Simulation summary

CsNa3S10 (P21/c) by HSE06 => computed least direct gap 2.89 eV, computed band gap with spin-orbit coupling 2.80 eV, density 2.23 g/cm³, energy above competing phases 12 meV/atom
Ba2CuInS4 (P-4m2) by r²SCAN => magnetic moment 0.00 μB per atom
CuMn2O4 (P21/c) by r²SCAN+U (remark: the magnetic order is undecided) => magnetic moment 0.00 μB per atom
Ni9Se2S4 (P321) by derived from a Pourbaix diagram (r²SCAN, with tabulated energies of ions and oxides) => largest driving force per Ni atom to decompose in water at pH 14 from −0.2 to 0.2 V 0.26 eV
Ta4MnC5 (R-3m) by r²SCAN => density 13.07 g/cm³, energy above competing phases 76 meV/atom, cohesive energy 7.80 eV/atom, states at Fermi level 0.34 per eV per atom
MgZr2SnO6 (Pmc21) by r²SCAN+rVV10 => volume 12.7 Å³ per atom
antimony arsenide (Pnma), start: HSE06 by G₀W₀@HSE06 with spin-orbit coupling => margin of the class by G0W0 0.56 eV, inversion energy by G0W0 (negative if inverted) 0.56 eV, lasting inversion energy by G0W0 0.56 eV
Ba3ZrMo2O9 (C2) by r²SCAN+U => shear modulus 97 GPa, Young's modulus 243 GPa
Hg2Zn3Te5 (C2) by r²SCAN+rVV10 => volume 30.5 Å³ per atom
manganotapiolite (manganese tantalate) by r²SCAN+U => shear modulus 89 GPa, Young's modulus 231 GPa
zirconium silicate (P2/c) by r²SCAN => formation energy -3.24 eV per atom; vs observed: ZrSiO4 (tetragonal, I41/amd): formation enthalpy -486.4 kcal/mol (298 K)
Rb2LiSc3S6 (R3m) by r²SCAN+rVV10 => volume 22.5 Å³ per atom